Computed values

Q: What does r²SCAN give for GaAl4BP6 (P3m1)?
A: The formation energy is -0.53 eV per atom.

Q: What does HSE06 give for SbTl3 (Pm-3m, #221)?
A: The density of states within about 0.4 eV of the Fermi level is 0.399 states/eV per atom.

Q: What does rVV10 give for C8H6BrN3O2 (P-1, #2) (under biaxial strain of -1.2% in the (001) plane)?
A: The volume is 10.5 Å³ per atom.
When unstrained C8H6BrN3O2 (P-1) is measured, the volume is 11.27 Å³/atom (298 K, diffraction).

Task: estimate the r²SCAN result for Fr2NaLiSe2 (P-4m2, #115) (uniaxially strained by -1.5% along [100]).
Answer: median energy of the optical transitions 5.976 eV, energy relative to the unstrained cell 0.652 meV/atom and uniaxial stress, positive in tension -0.440 GPa

Task: estimate the LDA result for HfZr3Pb2As2 (P-6m2, #187) (remark: doubtful: it includes the strain energy of another functional's geometry).
Answer: formation energy -0.71 eV per atom

Q: What does AM05 give for CsH3Cd2S2O10 (C2/m, #12)?
A: The electron effective mass is 0.48 electron masses.

Task: estimate the r²SCAN result for Hf2MnIn (P4/mmm, #123).
Answer: theoretical band gap 0.00 eV

Task: estimate the AM05 result for 4H-germanium (applied [11-20]–[1-100] shear of +1.5%).
Answer: extinction coefficient at 589 nm 1.852, refractive index at 193 nm 0.831 and extinction coefficient at 193 nm 2.597
As measured, unstrained Ge (Fd-3m) has a refractive index of 4.02 (infrared range).

Task: estimate the PBEsol result for TaNb2Mo2W6 (Cm, #8) (under biaxial strain of -1% in the (100) plane).
Answer: theoretical band gap 0.00 eV

Task: estimate the LDA result for Ca4Se3 (R-3m, #166) ((11-20) biaxial strain, ε_∥ = +1.5%, ε_⊥ = 0).
Answer: density of states within about 0.2 eV of the Fermi level 0.197 states/eV per atom

Task: estimate the BEEF-vdW result for Co2Ni3Pt5Cu6 (P1, #1) (ordered, space group P1, 59% unlike pairs) (remark: doubtful: it includes the strain energy of another functional's geometry).
Answer: formation energy -0.02 eV per atom

Task: estimate the PET-OMat-S (machine-learned potential) result for Ce2Pt4ZnAl3 (P-4m2).
Answer: shear modulus (Hill average) 17.94 GPa, Young's modulus (Hill average) 51.02 GPa, elastic constant C11 130.6 GPa, elastic constant C12 81.24 GPa, elastic constant C13 107.4 GPa and elastic constant C33 148.9 GPa